Simulation summary

Fe5Co3 (R-3m, No. 166); DFT (PBEsol); DOS within ~0.4 eV of E_F: 0.682 states/eV per atom; spin polarization P close to the Fermi level: -34.26 %; largest local magnetic moment (spin contribution): 2.741 μB
Sr2ZrTaO6 (P-1, No. 2), neutral oxygen vacancy (site 3 of 3), supercell size: 30 atoms; HISS; DOS within ~0.4 eV of E_F: 0.205 states/eV per atom
In4TeS3 (Pm, No. 6), bismuth dopant on a tellurium site, 1 out of 4; HSE06 hybrid DFT; calculated largest gap near E_F: 0.759 eV; calculated HOMO-LUMO gap: 0.000 eV
Ni6In2N(111) surface (Fm-3m, No. 225), 8.7 Å thick; r2SCAN+rVV10; γ_surf: 1.60 J m-2
Nb5Mo4Ru(110) surface (P4/mmm, No. 123), 4.5 Å thick; r2SCAN meta-GGA; mean nearest-neighbour (NN) spacing: 2.588 Å; geometric slab thickness excluding atomic radii: 2.153 Å; shortest interatomic distance: 2.542 Å
Ti5Ru3 (P4/mmm), (110) surface, 8.6 Å film; HISS; DOS within ~0.2 eV of E_F: 0.427 states/eV per atom
YTl2InBr6 (R3, No. 146); DFT-LDA; calculated largest gap near E_F: 2.782 eV; calculated HOMO-LUMO gap: 2.782 eV
pilsenite (Bi4Te3) (R-3m), Cd substituting for Bi (3-fold site), 1 in 16; HSE06 hybrid DFT (remark: doubtful: it includes the strain energy of another functional's geometry); ΔE_sub: 1.09 eV
LaPdGe2 (Cmcm), (001) surface, 8.8 Å film; r2SCAN+D3(BJ); work function φ: 3.80 eV
ScAl2N3 (P-6m2, No. 187), mercury dopant on an aluminum site (site 1 of 3), 1 out of 12; r2SCAN+rVV10; calculated largest gap near E_F: 1.886 eV; calculated HOMO-LUMO gap: 0.335 eV
MgYAg6 (C2/m), neutral Ag vacancy (next to 8 Ag, 3 Mg and 1 Y), 32-atom cell; r2SCAN meta-GGA; DOS within ~0.4 eV of E_F: 0.386 states/eV per atom
silver thiogallate(100) surface (Pmn21, No. 31), 5.8 Å thick; MGGAC; electron affinity: 3.97 eV
CaY2Te3 (Immm, No. 71); mBEEF; DOS within ~0.2 eV of E_F: 0.446 states/eV per atom
Pd3Te4 (R-3m, No. 166); DFT-LDA (remark: doubtful: it includes the strain energy of another functional's geometry); formation enthalpy: -0.25 eV/atom
barium digermanide (P6/mmm, No. 191); r2SCAN meta-GGA; V/N: 28.3 A^3/atom; vs experiment: BaGe2 (I41/amd): volume 27.93 Å³/atom (diffraction)
As2S2Se, zinc dopant on an arsenic site (site 2 of 2) in a sheet, 1 out of 8; HISS; calculated largest gap near E_F: 2.068 eV; calculated HOMO-LUMO gap: 1.047 eV; net spin magnetisation per cell: 1 μB; largest local magnetic moment (spin contribution): 0.239 μB
WCo3(100) surface (Pmmn, No. 59), 8.1 Å thick; r2SCAN meta-GGA; mean nearest-neighbour (NN) spacing: 2.446 Å; geometric slab thickness excluding atomic radii: 6.213 Å; shortest interatomic distance: 2.417 Å
Zr2NbBi(110) surface (P4/mmm, No. 123), 15.5 Å thick; HSE03; calculated energy band gap: 0.00 eV
La3Ni2N3Sb2 (I4/mmm, No. 139); HSE03; V/N: 18.1 A^3/atom
Ag2Te2S (P-1, No. 2), bismuth dopant on a tellurium site (next to 3 Ag and 1 Te), 1 out of 12; r2SCAN meta-GGA; lattice parameter a: 4.348 Å; unit-cell edge length b: 7.244 Å; unit-cell edge length c: 8.979 Å; average distance from the impurity site to the 4 nearest atoms: 2.895 Å; lattice volume change on a per-atom basis: 0.222 %
CsLaTe2 (R-3m, No. 166), neutral tellurium vacancy, 28-atom supercell, referenced to the pure elements; PET-OMat-S (machine-learned potential); energy of formation: 3.69 eV
WSi7C8 (Pm, No. 6), nitrogen dopant on a carbon site (site 2 of 8), 1 out of 16; HSE06 hybrid DFT; DOS within ~0.4 eV of E_F: 0.100 states/eV per atom
InSb2S4F, sheet; DFT (PBEsol); calculated largest gap near E_F: 1.791 eV; calculated HOMO-LUMO gap: 1.791 eV
In4As3Sb (I-42m, No. 121), neutral arsenic-on-antimony antisite defect, supercell size: 32 atoms; PBE0; calculated largest gap near E_F: 0.483 eV; calculated HOMO-LUMO gap: 0.483 eV
Nb2Ru2Au (P4/mbm, No. 127); SG4; DOS within ~0.4 eV of E_F: 0.669 states/eV per atom
Fe5Ir (P4/mmm), (101) surface, 8.0 Å film; HSE06 hybrid DFT (remark: doubtful: it includes the strain energy of another functional's geometry); γ_surf: 2.23 J m-2
MgPd2Cu (Fm-3m, No. 225); r2SCAN+SOC; DOS within ~0.2 eV of E_F: 0.175 states/eV per atom; average Fermi velocity: 9.863 10⁵ m/s
TaIr (Pmma, No. 51); r2SCAN+SOC; V/N: 15.8 A^3/atom; vs experiment: volume 15.47 Å³/atom (diffraction)
Ag2TeS3(010) surface (Cc, No. 9), 5.7 Å thick; HSE06 hybrid DFT; calculated minimum direct energy gap: 2.636 eV
BaSr4Ca4 (I4/mmm), neutral Ba-on-Sr antisite, 27-atom cell, from the pure elements; DFT (PBEsol); energy of formation: 0.04 eV
RhCo3Ni2Al6(001) surface (C2/m, No. 12), 6.1 Å thick; r2SCAN meta-GGA; net magnetic moment μ: 0.15 μ_B/atom
SmSeO3Cl (Pnma, No. 62), yttrium dopant on a samarium site, 1 out of 4; DFT (PBEsol); lattice parameter a: 7.206 Å; unit-cell edge length b: 7.056 Å; unit-cell edge length c: 8.896 Å; average distance from the impurity site to the 5 nearest atoms: 2.301 Å; lattice volume change on a per-atom basis: -1.202 %